| crystal | space group | functional | remark | result | experiment |
|---|---|---|---|---|---|
| cubic Laves phase GdFe₂ | - | HSE06+D3 | - | cell length a 7.365 Å | a = 7.43 Å (MgCu2 type, powder, X-ray diffraction) |
| Ba2 O6 Ta1 Y1 | Fm3̄m, No. 225 | BLYP | - | cell length a 8.598 Å | a = 8.42 Å (laboratory powder X-ray diffraction) |
| Ag3 Ba4 Ge20 | Pm3̄n, No. 223 | BLYP | - | cell length a 11.279 Å | a = 10.847 Å (clathrate type I, 298 K) |
| rhombohedral KIO₃ | - | DFT (PBEsol) | - | cell length a 6.167 Å; c 7.832 Å | - |
| jeppeite (K₂Ti₆O₁₃) | - | AM05 | - | cell length a 15.629 Å; b-axis lattice constant 3.784 Å; c 9.117 Å; crystallographic angle β 99.96 degrees | - |
| O1 S6 Sn2 Sr2 Zn1 | P4̄2₁m, No. 113 | BEEF-vdW | - | cell length a 9.826 Å; c 6.464 Å | a = 9.664, c = 6.33 Å (tetragonal) |
| Lu2O3 | Ia-3 | r2SCAN+D3 | - | cell length a 10.332 Å | a = 10.38 Å (cubic bixbyite, 300 K, powder XRD) |
| CaF2-type CoSi₂ | - | vdW-DF2 | - | cell length a 5.473 Å | a = 5.365 Å (cubic) |
| Al1 Pd2 | Pnma, No. 62 | RPBE | - | cell length a 5.518 Å; b-axis lattice constant 4.139 Å; c 7.916 Å | - |
| orthorhombic Ag₂SO₄ | - | rVV10 | - | cell length a 5.592 Å; b-axis lattice constant 11.142 Å; c 12.643 Å | a = 5.82 Å (oF56, on the paper's own axes) |
| L21 Ru₂TiSn | - | r2SCANh | - | cell length a 6.231 Å | - |
| cubic HgTe | F4̄3m, No. 216 | revTPSS | - | cell length a 6.567 Å | a = 6.46 Å (sphalerite, 298 K) |
| olivine LiFePO₄ | - | DFT-LDA | - | cell length a 10.044 Å; b-axis lattice constant 5.868 Å; c 4.615 Å | a = 10.336, b = 6.006, c = 4.693 Å (293 K, diffraction, on the paper's own axes) |
| FeAl₂O₄ spinel | - | DFT (PBE) | - | cell length a 8.211 Å | a = 8.153 Å (spinel, X-ray diffraction) |
| Cs-I | - | PBE+D3 | - | cell length a 6.034 Å | a = 6.14 Å (bcc, 263 K) |
| orthoferrite SmFeO3 | Pnma | optB86b-vdW | - | cell length a 5.662 Å; b-axis lattice constant 7.657 Å; c 5.351 Å | a = 5.599 Å (301 K, synchrotron powder XRD, on the paper's own axes) |
| orpiment (As₂S₃) | - | r2SCAN meta-GGA | - | cell length a 4.476 Å; b-axis lattice constant 10.074 Å; c 12.212 Å; crystallographic angle β 111.04 degrees | a = 4.263, b = 9.606, c = 12.184 Å (monoclinic alpha (orpiment), 300 K, P21/c setting, synchrotron powder XRD, on the paper's own axes) |
| Hg3 Se4 Tl2 | C2/c, No. 15 | BLYP | it relaxed far from the starting structure | cell length a 13.799 Å; b-axis lattice constant 7.056 Å; c 17.990 Å; crystallographic angle β 113.02 degrees | - |
| B6 Y1 | Pm3̄m, No. 221 | rVV10 | - | cell length a 4.101 Å | a = 4.08 Å (CaB6 type) |
| B1 LuN | - | BLYP | - | cell length a 4.815 Å | a = 4.766 Å (rock-salt) |
| demicheleite-(Cl) (BiSCl) | - | HSE06 hybrid DFT | it relaxed far from the starting structure | cell length a 7.699 Å; b-axis lattice constant 3.977 Å; c 11.318 Å | a = 7.751, b = 3.995, c = 9.992 Å (diffraction, on the paper's own axes) |
| 2H-WSe₂ | - | rev-vdW-DF2 | - | cell length a 3.301 Å; c 13.098 Å | a = 3.29, c = 12.95 Å (hexagonal) |
| 1T-ZrSe2 | P-3m1 | BLYP | it relaxed far from the starting structure | cell length a 3.893 Å; c 11.303 Å | a = 3.798, c = 6.192 Å (hexagonal) |
| LuCo3B2 | P6/mmm | r2SCAN meta-GGA | - | cell length a 4.971 Å; c 2.936 Å | a = 4.959, c = 3.035 Å (diffraction) |